Simulation summary

Compound, Symmetry, Case, Theory, Remark, Result, experimental value
RhIrSe3, R-3, "wavelength: 980, thickness: 1500, diameter: 20, bias: 2, gap: HSE06, bands: hse06", "a photodiode's simulation (drift-diffusion, with HSE06's gap and carriers and r2SCAN+rVV10's spectrum)", -, photodiode 3 dB bandwidth 20.12 GHz; quantum efficiency η at λ = 980 nm 100 %; bandwidth-efficiency product 20.09 GHz; saturation current density J_sat 2694.1 A/cm², -
Cs2Pd, Fm-3m, -, PBEsol, -, theoretical direct gap E_g^dir 0.98 eV, -
Sc2Rh6B, Fm-3m, (111) surface, r2SCAN, -, work function Φ 4.6 eV, -
Al2WO6, P-31m, "temperature: 300, grain: 20", Boltzmann equation in PBEsol, -, directionally averaged lattice thermal conductivity κ_l at 300 K from the phonon BTE with PBEsol force constants 22.81 W m-1 K-1; lowest directional κ_L at 300 K from the PBEsol phonon Boltzmann transport equation 21.49 W m-1 K-1; PBEsol-BTE phonon thermal conductivity anisotropy factor (maximum/minimum) at T = 300 K 1.18; PBEsol-BTE average phonon linewidth normalized by frequency at 300 K 0.86 %; ratio of off-diagonal to total phonon thermal conductivity at 300 K in a PBEsol BTE calculation 1.67 %; mean phonon thermal conductivity κ_ph at 300 K and 20 nm grain size from the Boltzmann transport equation with PBEsol force constants 7.67 W m-1 K-1, -
HfSiAs, P4/nmm, -, r2SCAN, -, formation energy from the elements -0.7 eV atom⁻¹, -
K3WN3, Cmcm, -, r2SCAN, -, magnetization M 0.0 μ_B/atom, -
CaO2, I41/acd, gap: G0W0, G0W0@r2SCAN, -, theoretical minimum direct G0W0 band gap without excitonic effects 6.47 eV, -
CsCl-type TaW, -, -, revTPSS, -, theoretical band gap E_g 0.0 eV, -
KNiIr2S6, P-31m, -, r2SCAN, -, formation energy from the elements -0.6 eV atom⁻¹, -
Ta2Ru4CdSn, I41/amd, temperature: 300, "Boltzmann equation in PET-MAD, on a structure that the potential relaxed and DFT didn't", -, "MLIP-predicted mean relative line width of the phonon modes at 300 K from the Peierls-Boltzmann equation 0.39 %; proportion of heat-carrying phonon scattering due to 4-phonon interactions at 300 K (Peierls-Boltzmann equation, machine-learning force field) 4.4 %; phonon MFP at 50% of cumulative κ_L at 300 K from the Boltzmann transport equation with an MLIP 33.9 nm", -
Ba3Sr6Pt, R-3m, -, "r2SCAN, at 300 K with vibrations", -, equilibrium volume at 300 K (r2SCAN + phonons) 55.73 Å^3/atom, -
Mn3Co4Ge, I4/mmm, (105) surface, r2SCAN, -, surface energy γ 2.3 J/m², -
Mg3TiNi2, Fd-3m, -, r2SCAN, -, bulk modulus K 87 GPa, -
TeS2O8, P-1, -, r2SCAN+rVV10, -, ρ 3.70 g cm⁻³; energy relative to competing phases 6 meV atom⁻¹; E_coh per atom 4.09 eV atom⁻¹, -
K2GeH2, P-1, (011) surface, r2SCAN, -, work function Φ 2.3 eV, -
YbMgB24C4, Imm2, -, r2SCANh, -, formation energy from the elements -0.2 eV atom⁻¹, -
BaSrSi, Pnma, -, r2SCAN, -, bulk modulus K 29 GPa, -
Zn3As2, I41/acd, temperature: 300, "Boltzmann equation in PET-MAD, on a structure that the potential relaxed and DFT didn't", -, MLIP-predicted mean relative line width of the phonon modes at 300 K from the Peierls-Boltzmann equation 19.01 %, -
NaCaTi2W2FeCo3As6, Pm, "(001) surface, no spin", r2SCAN, -, surface energy γ 0.9 J/m², -
LiSi, Fd-3m, -, r2SCAN, -, cell volume per atom 15 Å^3/atom, "LiSi (I41/a): volume 15.70 Å³/atom (293 K, diffraction)"
SrCu9Au4, I4/mcm, -, r2SCAN, -, phonon-limited resistivity at 300 K along the most conductive direction (r2SCAN) 8.25 uOhm cm; maximum-to-minimum directional resistivity ratio from the r²SCAN functional 1.30; Ziman resistivity ρ_e-ph at T = 77 K (r²SCAN) 1.66 uOhm cm; phonon-limited (1/ρ)(dρ/dT) at T = 300 K from r2SCAN 0.352 % per K; r2SCAN Drude scattering time τ at 300 K 23.3 fs; r2SCAN plasma frequency 4.84 eV, -
Ti4GeB4N, R3m, element: Ge, "a learned potential, harmonic, on a structure that the potential relaxed and DFT didn't", -, "lowest Γ-point optical phonon frequency from a machine-learned potential (negative if imaginary) 113 1/cm; ML-potential frequency of the top Gamma-point phonon excluding the LO shift 919 1/cm; MLIP-predicted frequency of the softest cell-doubling mode (negative for an unstable mode) 69 1/cm; imaginary soft-mode frequency from an ML potential (most negative value, 0 if none) 0 1/cm; highest phonon frequency from a machine-learned interatomic potential 919 1/cm; MLIP-predicted mean phonon wavenumber 459 1/cm", -
Cu8Si29Se11, Pmm2, -, r2SCAN, -, magnetization M 0.0 μ_B/atom, -
CdTe2, Pa-3, temperature: 300, "Boltzmann equation in PET-OMAD, on a structure that the potential relaxed and DFT didn't", -, "average lattice thermal conductivity at 300 K from the Boltzmann transport equation with a machine-learned potential 0.88 W m-1 K-1; lattice contribution to the thermal conductivity at 300 K, maximum over all directions (Boltzmann transport, machine-learnt potential) 0.88 W m-1 K-1; lattice thermal conductivity along the least conductive direction at 300 K (BTE, machine-learned potential) 0.88 W m-1 K-1; ratio of maximum to minimum directional lattice thermal conductivity at 300 K from the Boltzmann transport equation with a machine learning interatomic potential 1.00; Tr(κ_L)/3 of the isotope-pure crystal at 300 K from the phonon Boltzmann equation with an ML interatomic potential 0.88 W m-1 K-1; MLIP-predicted mean relative line width of the phonon modes at 300 K from the Peierls-Boltzmann equation 6.24 %", -
Te8Se, C2, "temperature: 300, bands: hse06, doping: 18", "Boltzmann transport at a constant relaxation time (r2SCAN's bands fitted to HSE06's, without spin-orbit coupling)", -, "Seebeck coefficient at 300 K and a hole concentration of 10¹⁸ cm⁻³ in the constant relaxation time approximation 571 uV/K; conductivity effective mass m_c* at a hole concentration of 10¹⁸ cm⁻³ and 300 K 0.3 m_0; hole complexity factor at p = 10¹⁸ cm⁻³ and T = 300 K 15; (S²σ)_max for hole doping (CRTA, τ = 10 fs, T = 300 K) 35.5 μW/(cm K²); (S²σ)_max for hole doping along the highest-PF axis (CRTA, τ = 10 fs, T = 300 K) 54.6 μW/(cm K²); thermoelectric power factor (PF) anisotropy ratio, best/worst axis, with hole doping optimised for the best axis (T = 300 K) 2.3", -
TiCo4Be3, Im-3m, -, r2SCAN, -, theoretical band gap E_g 0.0 eV, -
TmMgS2, Fd-3m, -, r2SCAN, 4f moments left out, magnetization M 0.0 μ_B/atom, -
Li2Ni3SiO6, C2/m, -, r2SCAN, -, cell volume per atom 8 Å^3/atom, -
KNdTi2O6, Fm-3m, -, r2SCAN+rVV10, 4f moments left out, magnetization M 0.0 μ_B/atom, -
GeS, P63mc, -, HSE06+D3, -, theoretical band gap E_g 1.9 eV, "GeS (Pnma): band gap 1.59 eV (single crystal, room-temperature absorption)"
ordered Hg0.5Zn0.5Te, I-42d, temperature: 300, r2SCAN, -, "κ_L,c(300 K) from DFT (r2SCAN) + phonon BTE 1.14 W m-1 K-1", -
Mg2PbN, P63/mmc, -, r2SCAN, -, "RMS Fermi velocity v_F,rms 9.36 10⁵ m/s; plasma frequency ω_p along a 7.30 eV; unscreened plasma frequency along b 7.30 eV; ω_p (E ∥ c) 2.08 eV", -